| Compound | Symmetry | Case | Theory | Remark | Calculated Eg [eV] | experiment |
|---|---|---|---|---|---|---|
| Nb2CN | Cmc2_1 | (110) facet, 4.1 Å slab | r2SCAN+SOC | - | 0.00 | - |
| Ru3Ga | P6_3/mmc | - | PBEsol+DMFT | - | 0.00 | - |
| FeRh2In | Fm-3m | (110) facet, 6.5 Å slab | HSE12s | - | 0.00 | - |
| AgCu2Al2In2 | Amm2 | - | DFT-PBEsol | - | 0.00 | - |
| Tl2HgGeTe4 | I-42m | (001) facet, 10.5 Å slab | HISS+SOC | - | 0.00 | - |
| Ta | Im-3m | - | BLYP | - | 0.00 | band gap 0 eV (a metal, no gap) |
| Nb3IrPt2 | P4/mmm | (101) facet, 10.9 Å slab | DFT-PBEsol | - | 0.00 | - |
| Ti6Bi2P | P-62m | (10-10) facet, 12.5 Å slab | DFT-HSE06 | - | 0.00 | - |
| Ge2Si | P2_1 | (001) facet, 11.7 Å film with H-terminated surfaces | DFT-HSE06 | - | 1.85 | - |
| Ag2CdGeTe2S2 | C2 | - | revPBE0 | - | 2.01 | - |
| Lu2Cu2In | P4/mbm | (101) facet, 9.8 Å slab | DFT-HSE06 | - | 0.00 | - |
| Cd2Zn4S2Te3Se | C2 | - | DFT-HSE06 | - | 0.62 | - |
| ScZr5N6 | C2/m | (010) facet, 14.5 Å slab | HISS | - | 0.00 | - |
| CsClF | I4/mmm | (110) facet, 9.0 Å slab | DFT-HSE06 | - | 4.94 | - |
| GeSeTe | P2_1/m | - | DFT (LDA) | - | 0.00 | - |
| Ba2PtAuAl4 | - | (010)-oriented film, thickness ≈ 8 Å, indices referred to the ordered cell | DFT-HSE06 | - | 0.00 | - |
| Pt4GaSn | P4/mmm | - | HSE03 | - | 0.00 | - |
| Hf2Ni | I4/mcm | - | DFT-PBEsol | - | 0.00 | band gap 0 eV (C16, a metal, no gap) |
| LaSc2Ga4 | Immm | (100) facet, 4.1 Å slab | DFT-HSE06 | - | 0.00 | - |
| YScCu | I4mm | - | BLYP | - | 0.00 | - |
| Y2Ir6B | Fm-3m | - | DFT-HSE06 | - | 0.00 | - |
| Ba4Sb3As | P1 | - | DFT-PBEsol | - | 0.00 | - |
| BaMoO4 | P2_1/m | (001) facet, 7.5 Å slab | DFT-HSE06 | - | 5.95 | bulk BaMoO4 (scheelite, I41/a): optical gap 4.5 eV (powder, ball-milled 5 h at 500 rpm, crystallite size 24 nm, UV-Vis absorption) |
| Co6Pd2FeNi | Amm2 | - | DFT (LDA) | - | 0.00 | - |
| La3Pd3Ge | - | (010) film, about 9 Å thick (on the ordered crystal's own axes) | DFT-HSE06 | - | 0.00 | - |
| LaPtGe2 | P2_1/m | - | DFT-HSE06 | - | 0.00 | - |
| Ge3Si5 | I-42m | - | HSE12 | - | 1.26 | - |
| MoIr4Cu3Al4 | C2 | - | DFT-PBEsol | - | 0.00 | - |
| CaRhFeAsP | C2 | - | DFT-r2SCAN | doubtful: it relaxed to a cell whose proportions differ from the given one's by over 8% | 0.00 | - |
| SrRhNiSb2 | P4/nmm | - | PBEsol+DMFT | - | 0.00 | - |
| Sn4PbGe3Se2Te6 | Pm | - | PBE0 | doubtful | 1.08 | - |
| Sr2ScO3F | P4/nmm | (100) facet, 6.0 Å slab | DFT-HSE06 | - | 3.52 | bulk Sr2ScO3F (K2MgF4-type layered perovskite, I4/mmm): band gap 5.38 eV (powder, diffuse reflectance spectroscopy) |